DFT results

Mg2AsI [#160], (11-20) face, film 11.2 angstroms in thickness by r2SCAN meta-GGA => ionization energy 5.14 eV
CuS2 [Pa-3], (001) surface, 8.6 Å film by DFT-LDA => nearest-neighbor distance averaged over all atoms 2.136 angstrom, film thickness t from the outermost nuclear positions 6.891 angstrom, shortest nearest-neighbor distance 2.036 angstrom
MnS (manganese sulfide) [#166], Fe-for-Mn substitution, 1 in every 14 substituted by DFT (PBE) => total magnetic moment per cell 1 μB, maximum atom-resolved spin moment 4.075 μB
HgZnCd2SSe3 [#6] by MACE-MPA-0 (machine-learned potential) => volume 27.6 Å^3/atom
Zr2Ti2NbN5 [C2/m] by PET-MAD-S 1.6 (machine-learned potential) (remark: without LO-TO splitting) => top zone-centre optical mode 550 cm-1
In2NAs [#156] by PBE+D3 => electronic density of states near the Fermi level (within about 0.2 eV) 0.194 states/eV per atom
Co4Rh [#87] by DFT (PBEsol) => volume 11.2 Å^3/atom
TiBr3, Pb substituting for Ti in a sheet, 1 in 8 by r2SCAN meta-GGA => total magnetic moment per cell 6 μB, maximum atom-resolved spin moment 0.808 μB
W2C [Pbcn], (001) surface, 7.8 Å film by DFT (PBEsol) => computed bandgap 0.00 eV; vs experiment: bulk W2C (orthorhombic, Pbcn): band gap = 0 eV (metallic, no gap)
AgLiCl2 [#123], (110) face, film 8.0 angstroms in thickness by PET-OMAD-S (machine-learned potential) => specific surface energy 0.15 J m⁻²
fcc titanium by WC => electronic density of states near the Fermi level (within about 0.2 eV) 1.733 states/eV per atom, average electron speed at the Fermi level 3.400 10⁵ m/s
Mg2In3AlO8 [R-3m] by optB88-vdW => directional harmonic mean hole mass ⟨1/m_h*⟩⁻¹ 1.351 m_0
rocksalt nickel oxide, F-for-O substitution, 1 in every 16 substituted by DFT (PBEsol) (remark: doubtful: the cells may be in different spin or electronic states, so their differences needn't come from the stated change) => electronic density of states near the Fermi level (within about 0.4 eV) 0.877 states/eV per atom, spin polarisation near the Fermi level -21.76 %, total magnetic moment per cell 21.17 μB, maximum atom-resolved spin moment 1.154 μB
ZnIn2S4 (zinc indium sulfide), neutral In vacancy defect (4-fold site) in a sheet, 28 atoms/cell by DFT-LDA => computed widest DOS gap near the Fermi level E_F 1.738 eV, computed HOMO-LUMO gap 0.000 eV
Ga2InPAs2 [#156], Si-for-Ga substitution (next to 1 As and 3 P), 5.56% Si-doped by DFT (PBE) => computed HOMO-LUMO gap 0.000 eV
CdGeBrCl5, atomically thin sheet by SevenNet-0 (machine-learned potential) (remark: doubtful: the cell and its end members may not have kept one structure) => mixing enthalpy ΔH_mix with respect to CdGeBr6 and CdGeCl6 in the same 2D structure 2.287 meV per atom
GeSe2O6 [#14], (010) face, film 7.0 angstroms in thickness by HSE06@PBE => conduction band minimum below the vacuum level 3.59 eV
δ-GaSe [P63mc], sheet, 2 layers by DFT-LDA => cleavage energy E_cl 0.14 J m⁻²
GaIn2PSb2 [#44], (010) face, film 6.7 angstroms in thickness by PBE+D3(BJ) => computed bandgap 0.00 eV
cubic Laves phase V2Hf, Ta-for-Hf substitution, 1 in every 8 substituted by DFT (PBEsol) => electronic density of states near the Fermi level (within about 0.4 eV) 1.860 states/eV per atom
fluorite-type strontium chloride, (110) face, film 22.0 angstroms in thickness by r2SCAN meta-GGA => ionization energy 6.47 eV
β-Sn3N4 [P63/m], (0001) surface, 8.6 Å film by HSE06 hybrid DFT => computed lowest direct bandgap 1.055 eV; vs experiment: bulk Sn3N4 (γ, spinel, Fd-3m): band gap = 1.55 eV
ordered GaP0.2As0.8 [#160], (11-20) face, film 8.1 angstroms in thickness by DFT (PBE) => computed bandgap 1.11 eV; vs experiment: bulk GaP0.2As0.8 (alloy, F-43m): band gap = 1.62 eV (300 K)
ordered In0.5Ga0.5Se [#160] by PET-MAD-S 1.6+D3(BJ) (machine-learned potential) (remark: without LO-TO splitting) => top zone-centre optical mode 268 cm-1
MoWO6 [P4mm] by PBEsol+U (remark: doubtful) => directional harmonic mean hole mass ⟨1/m_h*⟩⁻¹ 1.661 m_0
IrBa2O4 [#139], neutral interstitial Ba, 35 atoms/cell by r2SCAN meta-GGA (remark: doubtful) => electronic density of states near the Fermi level (within about 0.4 eV) 0.313 states/eV per atom
IrTaSi2 [#31], (100) face, film 10.3 angstroms in thickness by DFT (PBEsol) => electronic density of states near the Fermi level (within about 0.2 eV) 0.451 states/eV per atom
NbLaBa2O6 [#12], (010) face, film 9.1 angstroms in thickness by DFT (PBEsol) => conduction band minimum below the vacuum level 2.90 eV
WSTe [R3m], sheet, 1 layer by PBE+D3(BJ) (remark: doubtful) => conduction band minimum below the vacuum level 4.43 eV
TiSe [Pnma], (001) surface, 6.2 Å film by DFT (PBEsol) => electronic density of states near the Fermi level (within about 0.2 eV) 1.005 states/eV per atom
Sb2Te3 (antimony telluride) [#62] by PBE+D3(BJ) (remark: doubtful: the gap is so narrow that the bands may be inverted) => electron effective mass 0.24 m_0
SrLi4N2 [#141], (110) face, film 4.0 angstroms in thickness by DFT (PBEsol) => electron work function 2.92 eV